Experiment gives ZnMn2O4 (I41/amd) a volume of 10.80 Å³/atom (diffraction).
Task: estimate the r2SCAN+U result for ZnMn2O4 in I4_1/amd, no. 141.
Answer: volume 10.8 Å³/atom

Q: What does DFT (r2SCAN) give for CsAsF6 in R-3, no. 148?
A: The optical dielectric constant calculated with r2SCAN is 2.06.

Q: What does DFT-PBE give for Ta3WB3C in Cmcm, no. 63?
A: The E_f is -0.67 eV per atom.

Q: What does DFT-PBE give for Tl3AsO4 in P6_3, no. 173?
A: The volume is 24.7 Å³/atom.

Task: estimate the DFT (r2SCAN) result for BaHfF6 in P4_2/mcm, no. 132.
Answer: volume 17.0 Å³/atom

Task: estimate the DFT (r2SCAN) result for Tl2Cu2ZrTe4 in P4_2/nnm, no. 134 (without spin polarization).
Answer: volume 30.1 Å³/atom

Q: What does r2SCAN+rVV10 give for C5H11N in P2_1/c, no. 14?
A: The calculated density is 1.12 g/cm³, the signed distance to the hull of all other phases (positive above) is 78 meV/atom and the crystal binding energy relative to isolated atoms is 4.22 eV per atom.

Q: What does PBEsol+U+V give for Fe3VO6 in Pc (element: Fe)?
A: The mean U_LR is 6.15 eV, the average metal–ligand intersite Hubbard V from linear response is 1.04 eV and the d character of the VBM (PBEsol+U+V) is 35 %.

Q: What does r2SCANh give for LiMgP in P4/nmm, no. 129?
A: The magnetic moment is 0.00 μB/atom.

Q: What does DFT (r2SCAN) give for CuFeF6 in R-3, no. 148?
A: The E_f is -2.09 eV per atom.

Q: What does r2SCAN+U give for La2CoTiO6 in C2/m, no. 12?
A: The incompressibility is 166 GPa.

Task: estimate the DFT (r2SCAN) result for cubic perovskite EuHfO3.
Answer: magnetic moment 1.40 μB/atom

Experiment gives BaGeO3 (hexagonal) a density of 4.73 g/cm³.
Task: estimate the DFT (r2SCAN) result for BaGeO3 in P212121.
Answer: calculated density 5.02 g/cm³, signed distance to the hull of all other phases (positive above) 15 meV/atom and crystal binding energy relative to isolated atoms 5.37 eV per atom

Task: estimate the r2SCAN+rVV10 result for La4NiMn3O12 in R-3, no. 148.
Answer: maximum local magnetic moment 3.60 Bohr magnetons, saturation magnetization 0.65 T and E(lowest non-FM order) − E(FM) 12 meV per magnetic atom

Q: What does DFT-PBE give for Y2CoAu in Fm-3m?
A: The magnetic moment is 0.00 μB/atom.

Q: What does DFT (r2SCAN) give for EuRh2Be2 in I4/mmm, no. 139?
A: The incompressibility is 65 GPa.